formula; space group; measured; functional; remark; mean atomic volume [Å^3/atom]
Hg3ZnSe4; I-42m; -; PET-OMat-S (machine-learned potential); -; 28.8
La2Ni2Ga; C2/c; -; r²SCAN; -; 20.4
Al11InSb12; Cm; -; HSE; -; 23.3
La3BiIn4O12; Pm; -; MACE-MPA-0 (machine-learned potential); -; 14.4
MgZrSb2; P-3m1; -; GGA-PBEsol; -; 24.8
Fe4CoPd2Cu; P4/mmm; -; EAM (force field); -; 12.6
Cs2CaZn2S4; C2/m; -; PET-OMAD-S+D3(BJ) (machine-learned potential); -; 24.2
LaRhSn2; P21/m; -; PET-OMat-S (machine-learned potential); -; 24.0
CdSn2S3; Imm2; -; DFT-LDA; doubtful; 22.3
Cr3WB4; Pc; -; SevenNet-0 (machine-learned potential); -; 9.0
Ba2In2O5; C2/m; Ba2In2O5 (Ima2): volume = 16.97 Å³/atom (diffraction); GGA-PBEsol; -; 16.9
ZnGa2Te4; I-42m; -; PET-MAD-S 1.6 (machine-learned potential); -; 30.5